Calculated properties

HfH [R3m] by r²SCAN → enthalpy of formation -0.39 eV per atom
CoWB [Pnma] by r²SCAN → spectral bandwidth of optical hyperbolicity 0.00 eV, chroma C* 5, L* 81, red–green coordinate a* -1, b* (yellowness/blueness) 5, smallest principal plasma frequency ħω_p 1.66 eV
potassium tin tribromide [Cmcm] by r2SCAN+rVV10 → mass density 4.01 g cm⁻³, formation energy ΔE_cp relative to the most competing phases 15 meV/atom, atomization energy per atom 3.06 eV per atom
Na2KSb [Fm-3m] by r2SCAN with spin-orbit coupling → r2SCAN spin splitting at the conduction band minimum 0.000 meV, valence-band-edge spin splitting calculated with r²SCAN 0.000 meV, r2SCAN valence-band split-off energy 0.537 eV, CBM k-linear spin-splitting strength (r2SCAN+SOC) 0.00 eV Å, linear-in-k spin-splitting parameter of the valence band edge from r²SCAN 0.00 eV Å
Nb2NClF6 [Pma2] by r2SCAN+D4 → mass density 3.40 g cm⁻³
cubic rubidium hexafluorogermanate by G0W0 from r2SCAN (with r2SCAN's spin-orbit coupling added) → calculated spin-orbit-corrected G0W0 minimum direct gap 11.60 eV, smallest vertical gap minus band gap by single-shot GW including spin-orbit effects 0.00 eV
Zr5Ge3B [P63/mcm] by PBEsol, at 300 K with vibrations → PBEsol volume at 300 K including vibrational effects 17.65 Å³ per atom
Tl7Tm [Fm-3m] by PBEsol, fully quasi-harmonic → full-QHA α_V/3 at 300 K (PBEsol) 31.6 ×10⁻⁶ K⁻¹
AlSc2B6 [P6/mmm] by r²SCAN → enthalpy of formation -0.62 eV per atom
Sb2O6S [C2] by r2SCAN+D4 → enthalpy of formation -1.45 eV per atom
ZnBa2Si [P63/mmc] by r²SCAN → volume per atom 37.4 Å³ per atom
ScSbO4 [Cmmm] by r²SCAN (remark: without LO-TO splitting) → highest optical phonon frequency at Γ 772 cm⁻¹
Zr3GeO8 [I-42m] by r²SCAN → calculated energy band gap 4.60 eV
lead cyanamide [P21/m] by r2SCAN+rVV10 → calculated energy band gap 1.41 eV
AlAuTe2 [Ibam] by r2SCAN+D4 → volume per atom 29.8 Å³ per atom
Tl2SeO3 [P-3] by r²SCAN → high-frequency relative permittivity 4.59
MoLiS2 [P-1] by r2SCAN+rVV10 (remark: without LO-TO splitting) → highest optical phonon frequency at Γ 428 cm⁻¹
tin(II) monofluorophosphate [Cc] by r²SCAN → high-frequency relative permittivity 2.72, frequency of the lowest Γ-point optical mode 20 cm⁻¹, highest zone-centre vibrational frequency including the LO shift 1212 cm⁻¹, average polar-mode frequency ⟨ω⟩ 85 cm⁻¹
titanium oxydifluoride [Pm] by HSE → total magnetic moment per atom 0.00 Bohr magnetons per atom
calcium niobium oxynitride [Cc] by r2SCAN+rVV10 → calculated energy band gap 2.21 eV [experiment: CaNbO2N (alloy, Pnma): band gap = 2.1 eV (optical absorption edge)]
Ni3CoLuP2 [Pmn21] by r²SCAN → largest atomic magnetic moment 1.31 Bohr magnetons, magnetisation μ_0M 0.00 T, absolute spin polarisation at the Fermi level 0.0 %, FM stabilisation energy against the most favourable competing order -55 meV per magnetic atom
Li2Mg2HgCd5 [P21/m] by r²SCAN → flat-surface solar absorptance 20 %, −ε′/ε″ (300 nm) 2.30, reflectance at 300 nm 77 %, luminous transmittance in daylight (10 nm film) 18 %, absolute reflectance anisotropy between polarizations at 300 nm 5 points, intermediate principal plasma energy normalized to the largest 0.94
Li2Na2CsCl5 [Amm2] by r²SCAN → hydrostatic charge constant (d_h) 12.5 pC/N, minimum principal strain per unit electric field along the polar axis -18.1 pC/N, largest shear component of the piezoelectric tensor d_ij 43.0 pC/N, maximum thickness-shear electromechanical coupling coefficient k² 17.2 %
Ti2CaSrO6 [R3] by r²SCAN → maximum phonon frequency ω_max at the Gamma point (no NAC) 832 cm⁻¹, Raman shift of the strongest line from 120 to 400 cm⁻¹ 252 cm⁻¹, scattering efficiency S of the strongest band at Raman shifts from 120 to 400 cm⁻¹ 2052.0 10⁻⁹ per cm and steradian, total Raman efficiency S_tot in the 120–400 cm⁻¹ window without LO lines 5521.2 10⁻⁹ per cm and steradian, peak area of the strongest Raman mode in the 120–400 cm⁻¹ region normalized to the area of the entire spectrum 28 %